{"formula": "iron(III) tantalate", "sg": "I-4m2, No. 119", "case": "(001) in-plane biaxial strain of -3.6%", "xc": "DFT (PBEsol)", "volume [Å³/atom]": 11.9}
{"formula": "LiZrRuP", "sg": "F-43m, No. 216", "xc": "TASK", "computed band gap [eV]": 1.69}
{"formula": "lithium borocarbide", "sg": "P-6m2, No. 187", "xc": "hybrid DFT (HSE06)", "density of states within about 0.2 eV of the Fermi level [states/eV per atom]": 0.029}
{"formula": "lithium peroxide", "sg": "C2/m, No. 12", "case": "-1.2% uniaxial deformation along [010]", "experimental value": "unstrained LiO (P63/mmc): optical gap = 3.0 eV (powder, 295 K, UV/Vis diffuse reflectance)", "xc": "hybrid DFT (HSE06)", "computed smallest direct gap [eV]": 5.074}
{"formula": "LaZn4", "sg": "I4/mmm, No. 139", "xc": "HSE12", "density of states within about 0.2 eV of the Fermi level [states/eV per atom]": 0.236}
{"formula": "BaNi2Pb2O7", "sg": "I4/mmm", "xc": "hybrid DFT (HSE06)", "remark": "not the ground state; doubtful", "computed band gap [eV]": 0.77}
{"formula": "MgScZr2", "sg": "P4mm", "xc": "DFT (PBEsol)", "density of states within about 0.2 eV of the Fermi level [states/eV per atom]": 1.141, "mean Fermi velocity [10⁵ m/s]": 2.009, "shear modulus (Hill average) [GPa]": 30.59, "Young's modulus (Hill average) [GPa]": 79.78, "elastic constant C11 [GPa]": 117.5, "elastic constant C12 [GPa]": 31.36}
{"formula": "Ru2CuAl3", "sg": "P3m1, No. 156", "xc": "PET-MAD-S 1.6 (machine-learned potential)", "remark": "without LO-TO splitting", "highest zone-center phonon [cm-1]": 382}